DFT results

ScGaN2 (P1) by r²SCAN -> average volume per atom 12.9 Å³/atom
GeS<sub>2</sub> (I-42d, #122) by HISS -> average volume per atom 24.0 Å³/atom [lab value: volume = 22.88 Å³/atom (diffraction)]
RbBrF<sub>2</sub> (R-3m, #166), (0001)-plane biaxial strain: -1.5% by vdW-DF-cx -> E<sub>strain</sub> 0.818 meV/atom, avg. in-plane stress (+ = tension) -0.310 GPa
Ru3ZnSi2 (P4/mmm) by PBEsol -> average volume per atom 12.6 Å³/atom
MnSiO3 (Pmma), on the lattice of CuSiO3 by r2SCAN+rVV10 -> magnetization M 1.00 Bohr magnetons per atom
LaSeF (P4/nmm), on the lattice of YSeF by r²SCAN (remark: doubtful) -> low-frequency dielectric constant 12.6
Mg<sub>3</sub>Hg<sub>4</sub>S<sub>5</sub>Se<sub>2</sub> (R3m, #160) by PBEsol+D3 -> average electron effective mass 0.07 mₑ
CaAu<sub>2</sub>Si<sub>2</sub> (I4/mmm, #139) by PBEsol -> electronic DOS in a window of about ±0.2 eV centered on the Fermi energy 0.276 states/eV per atom
PbO<sub>2</sub> (Pnnm, #58), at p = 4.5 GPa by PBEsol -> lowest optical phonon frequency at Γ (imaginary shown as negative) 86.95 cm⁻¹
Pb<sub>3</sub>HgS<sub>4</sub> (P4/mmm, #123) by vdW-DF -> bulk modulus B 47 GPa
chalcopyrite MgSiAs<sub>2</sub>, (001)-plane biaxial strain: -3% by SevenNet-l3i5+D3(BJ) (machine-learned potential) -> average volume per atom 22.9 Å³/atom
KRb2P (Fm-3m) by LDA (remark: doubtful: it includes the strain energy of another functional's geometry) -> E<sub>f</sub> -0.27 eV/atom
Sn<sub>5</sub>PbO<sub>8</sub> (P-1, #2) by r²SCAN -> hole effective mass m<sub>h</sub>* harmonically averaged over directions 0.885 mₑ
NaCeS2 (R-3m) by PBEsol -> E<sub>f</sub> -1.72 eV/atom
Hf<sub>4</sub>Ta<sub>3</sub>WSi<sub>4</sub> (I-42m, #121) by PBEsol -> average volume per atom 17.2 Å³/atom
Ba2Lu2O5 (P4/mmm), -1.5% biaxial strain in the (001) plane by r²SCAN -> calculated direct gap E<sub>g</sub>,dir 2.410 eV
PtGaGe (F-43m) by PET-OMat-S (machine-learned potential) -> average volume per atom 18.3 Å³/atom
InPO<sub>4</sub> (Cmmm, #65) by PBEsol -> average volume per atom 10.0 Å³/atom [lab value: InPO4 (Cmcm): volume = 11.75 Å³/atom (diffraction)]
ordered Ba<sub>0.5</sub>Ca<sub>0.5</sub>ZnPb (P-3m1, #164) by HSE06 -> lowest optical phonon frequency at Γ (imaginary shown as negative) 33.77 cm⁻¹
CuAgZnSiTe<sub>4</sub> (I-4, #82) by r²SCAN -> average volume per atom 28.2 Å³/atom
BaCa<sub>8</sub>As<sub>5</sub>P (P1, #1) by r²SCAN -> polycrystalline longitudinal sound velocity 4.609 km s⁻¹, transverse sound velocity v<sub>t</sub> of the polycrystalline aggregate 2.570 km s⁻¹, Debye temperature Θ<sub>D</sub> from the average sound velocity 274.9 K
Cd<sub>2</sub>InN (R-3m, #166), keeping the Mg<sub>2</sub>InN lattice by LDA -> electronic DOS in a window of about ±0.2 eV centered on the Fermi energy 0.409 states/eV per atom, ⟨v<sub>F</sub>⟩ 4.657 10⁵ m/s
KAgTiF6 (P312) by r2SCAN+D3(BJ)-ATM -> calculated direct gap E<sub>g</sub>,dir 2.942 eV
Cu (Fm-3m), -1% uniaxial strain along [001] by GFN1-xTB (tight binding) -> E<sub>strain</sub> 0.105 meV/atom, σ (uniaxial, tension positive) -0.265 GPa
Zr<sub>2</sub>Al (I4/mcm, #140), uniaxially strained by +4.5% along [100] by MACE-MPA-0 (machine-learned potential) (remark: without LO-TO splitting) -> top zone-centre optical mode 243 cm⁻¹
BeCu<sub>2</sub>Br<sub>4</sub> (I-42m, #121) by r2SCAN+D4 -> mean high-frequency relative permittivity 3.969, static refractive index n(0) averaged over directions 1.992, birefringence n<sub>∥</sub> − n<sub>⊥</sub> relative to the optic axis -0.010
WAl<sub>5</sub> (R32, #155), uniaxially strained by +2.4% along [1-100] by HSE06 (remark: without LO-TO splitting) -> top zone-centre optical mode 411 cm⁻¹
ZrNb<sub>2</sub>C<sub>2</sub> (Immm, #71) by PBEsol -> average volume per atom 13.8 Å³/atom
Zn<sub>2</sub>Cd<sub>4</sub>SeTe<sub>5</sub> (P3m1, #156), (0001)-plane biaxial strain: -3% by r²SCAN -> calculated bandgap energy 0.89 eV
ordered Hf<sub>0.5</sub>Ti<sub>0.5</sub>Ir<sub>2</sub>Zn (P4/mmm, #123) by optB88-vdW (remark: doubtful: it includes the strain energy of another functional's geometry) -> E<sub>f</sub> -0.70 eV/atom
ordered In<sub>0.5</sub>Al<sub>0.5</sub>O (P6<sub>3</sub>/mmc, #194) by r²SCAN -> bulk modulus B 169 GPa
GePb4C4Sn (I-4) by PET-OMAD-S (machine-learned potential) -> bulk modulus B 82 GPa